Computed values

Task: estimate the GFN1-xTB (tight binding) result for cubic lead telluride (PbTe) in Fm-3m (under 4 GPa).
Answer: atomic volume 29 Å3/atom
As measured, PbTe (Fm-3m) at ambient pressure has a volume of 33.60 Å³/atom (diffraction).

Task: estimate the GFN1-xTB (tight binding) result for orthorhombic ordered Ga0.75Al0.25P0.25As0.75 in Amm2 (uniaxial strain ∥ [010]: +1.6%).
Answer: energy relative to the unstrained structure 1.313 meV atom⁻¹ and uniaxial stress (tension positive) 1.153 GPa

Task: estimate the PET-OMat-S (machine-learned potential) result for cubic magnesium phosphide (Mg3P2) in Ia-3.
Answer: atomic volume 22 Å3/atom
Measurements on it find a volume of 21.65 Å³/atom (diffraction).

Q: What does DFT-PBE give for antifluorite lithium telluride (uniaxial strain ∥ [001]: +1.5%) (remark: without LO-TO splitting)?
A: The highest optical phonon frequency at Γ is 297 cm-1.

Task: estimate the DFT (LDA) result for an atomically thin sheet of ordered MoSe0.5S1.5 (remark: doubtful).
Answer: ionization energy 5.8 eV

Q: What does DFT (LDA) give for rhombohedral Ge2ZrSnO6 in R3m ((10-10) plane strained biaxially by +2%)?
A: The atomic volume is 14 Å3/atom.

Q: What does DFT-r2SCAN give for La2Zn17 in R-3m?
A: The DOS within ~0.4 eV of E_F is 0.249 states/eV per atom.

Task: estimate the DFT (LDA) result for rhombohedral Ge2InSbTe5 in R3m (lattice fixed to that of Ge2BiSbTe5) (remark: doubtful).
Answer: DOS within ~0.2 eV of E_F 0.238 states/eV per atom

Task: estimate the PET-MAD-S 1.6 (machine-learned potential) result for tetragonal BiBa4AsSb2O12 in I4/mmm (uniaxial strain ∥ [001]: +2%).
Answer: atomic volume 15 Å3/atom

Q: What does DFT-PBEsol give for YSc2In3N6 in C2/m?
A: The unit-cell edge length a is 10.37 Å, the b is 4.633 Å, the c is 6.549 Å, the density is 6.770 g/cm³, the average nearest-neighbor distance ⟨d_NN⟩ is 2.258 Å and the conventional unit cell angle β is 108.8 °.

Task: estimate the DFT-PBEsol result for monoclinic VTaO5 in Pm.
Answer: formation energy from the elements -2.6 eV per atom

Q: What does DFT-PBE give for rhombohedral Co7Mo3Nb3 in R3m (uniaxial strain ∥ [0001]: +2%)?
A: The atomic volume is 13 Å3/atom.

Task: estimate the DFT-r2SCAN result for rhombohedral MgAs2TiS6 in R3 (remark: doubtful: it includes the strain energy of another functional's geometry).
Answer: formation energy from the elements -0.8 eV per atom

Q: What does MACE-MPA-0 (machine-learned potential) give for rhombohedral ordered Sn0.4Si0.6C in R3m?
A: The formation energy from the elements is 0.5 eV per atom.

Task: estimate the DFT-PBE result for monoclinic nickel diarsenide (NiAs2) in C2/c (uniaxial strain ∥ [001]: +1%).
Answer: lowest optical phonon frequency at Γ (imaginary shown as negative) -51.09 cm-1

Task: estimate the SevenNet-0 (machine-learned potential) result for rhombohedral ScTiLa2O6 in R-3 (remark: without LO-TO splitting).
Answer: highest optical phonon frequency at Γ 585 cm-1

Task: estimate the DFT-r2SCAN result for hexagonal SnCuAg2 in P-6m2 (under 12 GPa).
Answer: DOS within ~0.2 eV of E_F 0.298 states/eV per atom

Task: estimate the DFT-PBEsol result for monoclinic InMgTe2I in P2/m.
Answer: formation energy from the elements -0.4 eV per atom

Task: estimate the PET-OMAD-S (machine-learned potential) result for monoclinic ordered Ge0.5Si2.5N4 in Pm (uniaxial strain ∥ [010]: -1.5%).
Answer: energy relative to the unstrained structure 3.484 meV atom⁻¹ and uniaxial stress (tension positive) -6.848 GPa

Q: What does DFT-PBEsol give for rhombohedral Mn4CaO8 in R-3m?
A: The unit-cell edge length a is 5.610 Å, the c is 16.65 Å, the density is 4.257 g/cm³, the average nearest-neighbor distance ⟨d_NN⟩ is 1.945 Å, the distance from oxygen to the closest atom in its first coordination shell is 1.896 Å and the d_max from O to its first coordination shell is 1.934 Å.

Task: estimate the PET-OMat-S (machine-learned potential) result for Na2VF6 in P-31m (remark: without LO-TO splitting).
Answer: highest optical phonon frequency at Γ 573 cm-1

Q: What does PBE+D3(BJ) give for monoclinic ordered Hf0.5Zr0.5Cl2F2 in P2?
A: The static relative permittivity is 5.

Task: estimate the DFT (LDA) result for BaSrNb2O6 in P4/mmm (at 10 GPa).
Answer: DOS within ~0.2 eV of E_F 0.237 states/eV per atom

Task: estimate the DFT-r2SCAN result for anatase TiO2 in I41/amd (-1.2% biaxial strain in the (001) plane).
Answer: hole effective mass m_h* harmonically averaged over directions 1.553 m_e
When unstrained TiO2 (anatase, I41/amd) is measured, the hole mass is 0.8 m_e (298 K).

Q: What does MS2 give for hexagonal Ni6TaHf in P-6m2?
A: The theoretical bandgap is 0.0 eV.

Task: estimate the MACE-MPA-0 (machine-learned potential) result for trigonal ordered W0.5Mo0.5SeTe in P3m1 (remark: doubtful: it includes the strain energy of another functional's geometry).
Answer: formation energy from the elements -0.4 eV per atom

Task: estimate the DFT-PBEsol result for orthorhombic ordered Sn0.5Ge0.5N in Ima2 ((001) plane strained biaxially by -0.75%).
Answer: hole effective mass m_h* harmonically averaged over directions 0.570 m_e, energy relative to the unstrained structure 1.313 meV atom⁻¹ and mean in-plane normal stress in the tension-positive convention -1.865 GPa

Q: What does DFT-PBE give for ScInN2 in R-3m?
A: The atomic volume is 12 Å3/atom.

Task: estimate the DFT-r2SCAN result for rhombohedral ZrAl2SrO6 in R32 (remark: doubtful: it includes the strain energy of another functional's geometry).
Answer: formation energy from the elements -3.3 eV per atom

Task: estimate the DFT-PBE result for orthorhombic Cd3CS in Pmmm.
Answer: atomic volume 21 Å3/atom

Q: What does DFT-r2SCAN give for trigonal Hf2Si3C5 in P3m1?
A: The theoretical smallest valence-to-conduction band gap at the same k-point is 1.665 eV.

Q: What does DFT-r2SCAN give for cubic Pt6FeMn in Fm-3m?
A: The largest local magnetic moment (spin contribution) is 4.073 Bohr magnetons, the Poisson's ratio (Hill) is 0.330, the v_L (polycrystal) is 4.457 km s⁻¹, the polycrystalline transverse sound velocity is 2.244 km s⁻¹ and the elastic Debye temperature θ_D is 305.0 K.